{"compound": "ZnTa2O6", "space_group": "P4_2/mnm, no. 136", "method": "GGA-PBE", "unit-cell parameter a [Å]": 4.800, "cell length c [Å]": 9.258, "theoretical density [g/cm³]": 8.145, "average nearest-neighbor distance [Å]": 2.009, "smallest first-neighbour distance of oxygen [Å]": 1.990, "longest O–neighbour distance in the first coordination sphere [Å]": 2.160}
{"compound": "SnPdS2", "space_group": "Imma, no. 74", "method": "GGA-PBE", "remark": "doubtful: it includes the strain energy of another functional's geometry", "formation energy per atom [eV atom⁻¹]": -0.4}
{"compound": "RuIrGeSi", "space_group": "P4mm, no. 99", "system": "-1% biaxial strain in the (001) plane", "method": "GGA-PBEsol", "unit-cell parameter a [Å]": 2.870, "cell length c [Å]": 6.436, "theoretical density [g/cm³]": 12.34, "average nearest-neighbor distance [Å]": 2.529, "smallest first-neighbour distance of ruthenium [Å]": 2.476, "longest Ru–neighbour distance in the first coordination sphere [Å]": 2.930}
{"compound": "zinc blende LiBr", "method": "TPSS", "remark": "doubtful: it includes the strain energy of another functional's geometry", "E − E_rocksalt [meV per atom]": 0.35}
{"compound": "SnSi3O8", "space_group": "P3, no. 143", "system": "-3% biaxial strain in the (0001) plane", "method": "HSE06@PBE", "calculated minimum direct band gap [eV]": 5.402}
{"compound": "GaCo6InN2", "space_group": "P4/mmm, no. 123", "method": "PET-OMat-S (machine-learned potential)", "remark": "without LO-TO splitting", "highest Γ-point phonon frequency [cm^-1]": 651}
{"compound": "tetragonal Nb4N3", "system": "+2.4% shear strain between [110] and [001]", "method": "GGA-PBE", "average nearest-neighbor distance [Å]": 2.178, "smallest first-neighbour distance of niobium [Å]": 2.163, "longest Nb–neighbour distance in the first coordination sphere [Å]": 2.201}
{"compound": "WSSe", "system": "sheet, +1% biaxial strain in its plane", "method": "PBE+SOC", "remark": "doubtful", "IP [eV]": 4.9}
{"compound": "Y2HfSiO7", "space_group": "Cm, no. 8", "method": "r²SCAN", "formation energy per atom [eV atom⁻¹]": -3.6}
{"compound": "GeO2", "space_group": "I4_1/amd, no. 141", "lab value": "GeO2 (rutile, P42/mnm): band gap 4.6 eV", "method": "TASK", "calculated E_gap [eV]": 3.9}
{"compound": "chalcopyrite CuAlSe2", "lab value": "band gap 2.72 eV (298 K, direct)", "method": "PBEsol+D3(BJ)", "calculated E_gap [eV]": 0.8}
{"compound": "scheelite ThGeO4", "method": "r²SCAN", "static relative permittivity": 19}
{"compound": "AgIn", "space_group": "P4mm, no. 99", "system": "started as Cmm2", "method": "PBE+D3", "remark": "doubtful: it includes the strain energy of another functional's geometry", "ΔE relative to P4mm [meV per atom]": -0.08}
{"compound": "PtPb4", "space_group": "P4/nbm, no. 125", "system": "at 3 GPa", "lab value": "PtPb4 (P4/nbm) at ambient pressure: volume 26.55 Å³/atom (diffraction)", "method": "PET-OMAD-S (machine-learned potential)", "cell volume per atom [Å^3/atom]": 25}
{"compound": "CaMgZn4As4", "space_group": "P2/m, no. 10", "system": "-3.6% biaxial strain in the (001) plane", "method": "PBEsol+D3(BJ)", "cell volume per atom [Å^3/atom]": 18}
{"compound": "Au3In", "space_group": "P-3m1", "method": "PBEsol+SOC", "DOS within ~0.2 eV of EF [states/eV per atom]": 0.364}
{"compound": "NiMn", "space_group": "P4/mmm, no. 123", "system": "-1.5% uniaxial strain along [001]", "method": "r²SCAN", "total magnetic moment per atom [μB/atom]": 0.0}
{"compound": "HfTiO4", "space_group": "P4/mmm", "method": "GLLB-SC", "remark": "doubtful", "hole eff. mass (directional harmonic avg.) [m₀]": 0.760}
{"compound": "TiVO3", "space_group": "R-3, no. 148", "system": "-1% biaxial strain in the (0001) plane", "method": "GGA-PBE", "remark": "not the ground state", "total magnetic moment per atom [μB/atom]": 0.3}
{"compound": "alpha-quartz SiO2", "space_group": "P3121", "system": "-3% biaxial strain in the (0001) plane", "method": "non-SCC DFTB (tight binding)", "strain energy [meV per atom]": 5.671, "⟨σ∥⟩ (tension positive) [GPa]": -2.624}
{"compound": "wurtzite AlSb", "space_group": "P63mc", "system": "on the lattice of GaSb", "lab value": "unstrained AlSb (F-43m): shear modulus 32.5 GPa (isotropic average); unstrained AlSb (zincblende, F-43m): Young's modulus 79.4 GPa (isotropic polycrystal average)", "method": "GGA-PBE", "G_VRH [GPa]": 28.52, "VRH-averaged elastic modulus E [GPa]": 72.06, "C13 [GPa]": 24.03, "C33 [GPa]": 106.6, "C44 [GPa]": 23.11}
{"compound": "CuBiO2", "space_group": "Immm, no. 71", "system": "-2.25% biaxial strain in the (010) plane, other dimensions held", "method": "r²SCAN", "calculated E_gap [eV]": 0.8}
{"compound": "Ba3SnTi2O9", "space_group": "Cmmm", "method": "GGA-PBE", "average electron effective mass [m₀]": 2.06}
{"compound": "MoIr", "space_group": "R-3m", "method": "r2SCAN+rVV10", "formation energy per atom [eV atom⁻¹]": -0.1}
{"compound": "hexagonal GaN", "system": "+3% biaxial strain in the (11-20) plane", "lab value": "unstrained GaN (P63mc): highest zone-centre phonon 692 cm⁻¹ (300 K, inelastic x-ray scattering)", "method": "GGA-PBE", "remark": "without LO-TO splitting", "highest Γ-point phonon frequency [cm^-1]": 612}
{"compound": "cubic SrTiO3", "space_group": "Pm-3m, no. 221", "method": "GGA-PBE", "ΔE relative to P63/mmc [meV per atom]": -37.80}
{"compound": "calcite-type ZnCO3", "system": "-3.6% uniaxial strain along [0001]", "method": "GLLB-SC", "calculated E_gap [eV]": 6.6}
{"compound": "Nb3Mo3CuAl", "space_group": "R3, no. 146", "system": "+1.2% shear strain between [11-20] and [0001]", "method": "MACE-MPA-0 (machine-learned potential)", "strain energy [meV per atom]": 0.815, "stress in shear [GPa]": 1.351}
{"compound": "TiSiC2", "space_group": "R3m, no. 160", "system": "+0.8% uniaxial strain along [11-20]", "method": "HSE06+D3(BJ)", "calculated minimum direct band gap [eV]": 2.232}
{"compound": "La2RhIn8", "space_group": "P4/mmm", "method": "AM05", "calculated E_gap [eV]": 0.0}
{"compound": "Bi2O3", "space_group": "Fdd2", "system": "+2% biaxial strain in the (010) plane", "method": "GGA-PBEsol", "longest O–neighbour distance in the first coordination sphere [Å]": 2.272, "(010) out-of-plane strain [%]": -1.432}
{"compound": "Al3PAs2", "space_group": "Imm2, no. 44", "system": "-1% uniaxial strain along [010]", "method": "GFN1-xTB (tight binding)", "strain energy [meV per atom]": 0.603, "uniaxial stress (+ tensile, − compressive) [GPa]": -0.908}